When a 2D form of MoS2 (+1.2% equibiaxial in-plane strain) is calculated with HSE06@PBE, the calculated E_g^dir is 2.021 eV.
When CoRuSi4 (space group R-3m, #166) (external pressure of 6 GPa) is calculated with r²SCAN (remark: doubtful: the cell may not be fully relaxed), the density of electronic states g(E) within roughly 0.2 eV on either side of the Fermi level is 0.280 states/eV per atom.
We ran PBEsol on alpha-Ti ((10-10)-plane biaxial strain: -2.4%, cell clamped out of plane) and found that its density of electronic states g(E) within roughly 0.2 eV on either side of the Fermi level is 1.004 states/eV per atom and its Fermi velocity averaged over the Fermi surface is 2.706 10⁵ m/s.
When AgCu3Pt2 (space group Pm, #6) is calculated with LDA (remark: doubtful: it includes the strain energy of another functional's geometry), the formation energy per atom is 0.0 eV atom⁻¹.
We ran MACE-MPA-0 (machine-learned potential) on AlInO3 (space group R3, #146) (biaxial ε_∥ = -0.5%, (0001) plane) and found that its volume is 12 Å³/atom.
We ran PBEsol on Ba2O6TiZr (space group P4/mmm, #123) (external pressure of 16 GPa) and found that its calculated E_g^dir is 2.430 eV.
We ran SevenNet-l3i5 (machine-learned potential) on CdInLi2 (space group Fm-3m, #225) and found that its volume is 19 Å³/atom.
Experiment gives AsIn (F-43m) a volume of 27.79 Å³/atom (diffraction). We ran PBEsol+D3 on NaCl-type AsIn and found that its volume is 22 Å³/atom.
When GeLi8O6 (space group R-3, #148) (lattice parameters set to Li8SnO6 values) is calculated with PBEsol, the calculated VBM–CBM gap is 3.6 eV.
We ran PBE on Mg2S4SeZn3 (space group R3m, #160) ([11-20] axis strained uniaxially by +3%) and found that its hole effective mass m_h* harmonically averaged over directions is 0.624 mₑ, its E_strained − E_unstrained is 3.905 meV atom⁻¹ and its axial stress under uniaxial loading (tensile positive) is 1.944 GPa.
When O6RuSnSr2 (space group P4/mmm, #123) (external pressure of 2 GPa) is calculated with PBE (remark: not the ground state; doubtful), the near-E_F spin polarization is -21.46 % and the maximum site-projected spin moment is 1.273 Bohr magnetons.
When monoclinic HfO2 (space group P21/c) (+0.5% biaxial strain in the (010) plane) is calculated with PBE, the hole effective mass m_h* harmonically averaged over directions is 2.359 mₑ.
When SSe3TaW (space group P3m1, #156) is calculated with PBE+D3(BJ), the lattice parameter a is 3.319 angstrom, the unit cell dimension c is 12.55 angstrom, the calculated density is 8.793 g/cm^3 and the nearest-neighbor distance averaged over all atoms is 2.524 angstrom.
We ran PBEsol on LiO2Sc (space group R-3m, #166) and found that its bulk modulus B is 115 GPa.
When unstrained ZnS (F-43m) is measured, the electron mass is 0.2 m_e (infrared cyclotron resonance in pulsed fields). When 8H-ZnS (space group P63mc) (-3% biaxial strain in the (0001) plane, other dimensions held) is calculated with LDA, the effective mass of electrons is 0.18 mₑ.
When BiO3Ru (space group R3m, #160) is calculated with PBE, the formation energy per atom is -0.8 eV atom⁻¹.
We ran PBE on Hf4S7Se (space group R3m, #160) and found that its effective mass of electrons is 0.31 mₑ.
We ran PET-MAD-S 1.6+D3(BJ) (machine-learned potential) on ClCuPSb (space group P3m1, #156) (biaxial ε_∥ = -1.5%, (0001) plane) and found that its volume is 20 Å³/atom.
We ran vdW-DF-C09 on O4TaW (space group I-4m2, #119) and found that its calculated VBM–CBM gap is 0.0 eV.
When ZrTiPdSi3 (space group Amm2) is calculated with PBEsol, the volume is 16 Å³/atom.
When a 2D form of GeSe4Sn (-1.2% equibiaxial in-plane strain) is calculated with PBEsol, the calculated VBM–CBM gap is 0.2 eV.
When MgSnN2 (alloy, Fm-3m) is measured, the band gap is 2.3 eV. We ran HSE06 on MgSnN2 (space group P3m1) and found that its calculated VBM–CBM gap is 0.8 eV.
As measured, Mn2SiO4 (tephroite, Pnma) has an ordered moment of 2.56 μB (single crystal, for Mn, 20 K, M1 site, antiferromagnetic component, in applied magnetic field, polarized neutron diffraction). We ran PBEsol on Mn2SiO4 (space group Fd-3m) (remark: not the ground state) and found that its maximum site-projected spin moment is 4.264 Bohr magnetons.
When a 2D form of InTe is calculated with PBEsol, the IP is 5.5 eV.